First-principles data

Q: What does PBE give for Cr3Co3Bi2 (P-6m2)?
A: The DOS near EF (about ±0.2 eV) is 1.062 states/eV per atom, the near-EF spin polarization is -23.72 % and the largest local magnetic moment (spin contribution) is 0.894 μB.

Q: What does MEAM (force field) give for Fe3Co2Mn (P-3m1) ((10-10) in-plane biaxial strain of +2%)?
A: The V/N is 12.0 A^3/atom.

Task: estimate the PBE+U result for SrCaTi2O6 (P4/mmm).
Answer: computed Eg^dir 2.272 eV

Q: What does HSE06 give for TiVO4 (I-4m2) (starting structure Pmn2_1)?
A: The magnetization M is 0.17 μB/atom.

Q: What does PBE give for Ti4WCN4 (P3m1)?
A: The DOS near EF (about ±0.2 eV) is 0.582 states/eV per atom, the near-EF spin polarization is 24.10 % and the largest local magnetic moment (spin contribution) is 0.543 μB.

Task: estimate the r2SCAN result for CePdSn (F-43m).
Answer: V/N 24.9 A^3/atom
When CePdSn (Pnma) is measured, the volume is 23.61 Å³/atom (diffraction).

Task: estimate the r²SCAN+D3(BJ) result for Al5PAs4 (R3m).
Answer: conduction-band effective mass 0.32 m0

Q: What does PBE give for HfTa3Al2C2 (P3m1)?
A: The formation energy is -0.61 eV atom⁻¹.

Task: estimate the PET-OMAD-S (machine-learned potential) result for In4Al2N5P (Cm) ((001) biaxial strain, ε∥ = +3.6%, ε⊥ = 0).
Answer: elastic strain energy 33.45 meV/atom and average in-plane normal stress (+ tensile, − compressive) 9.193 GPa

Q: What does PBEsol give for B11 TiAg (P4/nmm) (remark: without LO-TO splitting)?
A: The maximum zone-center phonon frequency (no LO-TO splitting) is 301 cm-1.

Q: What does vdW-DF-C09 give for La2RuScO6 (P4/mmm)?
A: The DOS near EF (about ±0.2 eV) is 0.386 states/eV per atom.

Task: estimate the LDA result for Sc4Mn7Al (P-3m1) (-3% [11-20] uniaxial strain).
Answer: computed Eg 0.00 eV

Task: estimate the RPBE result for KMgBi (P4/nmm).
Answer: shear modulus (VRH average) 11.48 GPa, Hill Young's modulus EH 28.16 GPa, elastic modulus C11 42.14 GPa, elastic modulus C12 5.76 GPa and elastic modulus C13 9.31 GPa

Task: estimate the PBE+D2 result for MgGeN2 (R-3m).
Answer: conduction-band effective mass 0.39 m0

Task: estimate the PBE result for HfZrC2 (P4/mmm).
Answer: formation energy -0.97 eV atom⁻¹

Task: estimate the PBEsol result for ScZrTaV (Pmm2) (+1.5% biaxial strain in the (001) plane).
Answer: longest V–neighbour distance in the first coordination sphere 3.410 Å and (001) out-of-plane strain -1.482 %

Q: What does non-SCC DFTB (tight binding) give for beta-Si3N4 (P63/m) (-2.4% biaxial strain in the (0001) plane)?
A: The V/N is 10.1 A^3/atom.
In the lab, unstrained Si3N4 (P63/m) shows a volume of 10.40 Å³/atom (295 K, diffraction).

Task: estimate the SCAN result for alpha-MnAs (P63/mmc).
Answer: DOS near EF (about ±0.2 eV) 0.435 states/eV per atom, average electron speed at the Fermi level 5.556 10⁵ m/s, near-EF spin polarization 4.40 % and largest local magnetic moment (spin contribution) 3.579 μB
Experiment gives it an ordered moment of 2.7 μB (NiAs type, powder, for Mn, 293 K, magnetic form factor extrapolated to zero scattering vector, neutron diffraction).

Task: estimate the MACE-MPA-0 (machine-learned potential) result for Mo3FeN4 (P2/m) (+3% strain along [010], no Poisson relaxation).
Answer: elastic strain energy 13.15 meV/atom and uniaxial stress (+ tensile, − compressive) 13.84 GPa

Task: estimate the PBE result for WNb (Cmmm).
Answer: V/N 16.9 A^3/atom

Task: estimate the LDA result for Co (Fm-3m).
Answer: V/N 10.1 A^3/atom
Experimentally, Co (Fm-3m) has a volume of 11.13 Å³/atom (291 K, diffraction).

Task: estimate the SevenNet-0 (machine-learned potential) result for Sn3Bi2 (Pn-3m).
Answer: formation energy 0.13 eV atom⁻¹

Task: estimate the PBE result for cubic Li3Bi (Fm-3m) ((001) in-plane biaxial strain of +1.2%) (remark: without LO-TO splitting).
Answer: maximum zone-center phonon frequency (no LO-TO splitting) 322 cm-1

Task: estimate the SevenNet-0 (machine-learned potential) result for Sr2BiNbO6 (Pmm2) (remark: without LO-TO splitting).
Answer: maximum zone-center phonon frequency (no LO-TO splitting) 747 cm-1